Simulation summary

Task: estimate the PBEsol+D3(BJ) result for the (100) surface of InAl2Sb3 [Imm2] (6.7 Å film).
Answer: computed direct gap Eg,dir 0.599 eV

Q: What does PBEsol0 give for monoclinic Mg6 S1 Se1 Te4 [#12]?
A: The computed VBM–CBM gap is 1.79 eV.

Task: estimate the PBEsol result for the (11-20) surface of ferroelectric LiNbO3 [R3c] (10.4 Å film) (remark: doubtful: it includes the strain energy of another functional's geometry).
Answer: surface energy γ 1.12 J/m²

Task: estimate the HSE06@PBE result for the beta-Ga2O3(100) surface (11.9 Å thick film).
Answer: electron affinity 4.42 eV
When it is measured, the electron affinity is 4 eV (single crystal, (100) face, photoemission spectroscopy).

Task: estimate the LDA result for trigonal Ca2 Hg3 Sr1 [#164].
Answer: density of electronic states g(E) within roughly 0.4 eV on either side of the Fermi level 0.622 states/eV per atom

Task: estimate the rev-vdW-DF2 result for a two-dimensional (2D) nanosheet of rhombohedral graphite (C) [#166] (5-layer) (remark: without LO-TO splitting).
Answer: maximum zone-center phonon frequency (no LO-TO splitting) 1566 cm-1

Q: What does LDA give for the hexagonal diamond Si(11-20) surface (hydrogen-terminated film, 9.5 Å thick)?
A: The computed direct gap Eg,dir is 1.474 eV.
Experimentally, bulk Si (Fd-3m) has a smallest direct gap of 3.4 eV (300 K).

Task: estimate the LDA result for monoclinic Nb1 Si6 W2 [#12].
Answer: density of electronic states g(E) within roughly 0.2 eV on either side of the Fermi level 0.257 states/eV per atom

Q: What does PBE+D3(BJ) give for a sheet of Hf2SnS3Se3 [Cm] (2 layers)?
A: The ionisation energy is 5.87 eV.

Q: What does PBE give for orthorhombic Ge4 Si1 Sn3 [#38]?
A: The cell volume per atom is 22.5 A^3/atom.

Q: What does PBEsol give for the tetragonal C1 Hf4 N2(100) surface [#119] (11.3 Å thick film)?
A: The density of electronic states g(E) within roughly 0.2 eV on either side of the Fermi level is 0.492 states/eV per atom.

Q: What does PBEsol give for marcasite-type OsP2 [Pnnm]?
A: The cell volume per atom is 14.6 A^3/atom.
As measured, it has a volume of 14.45 Å³/atom (120 K, diffraction).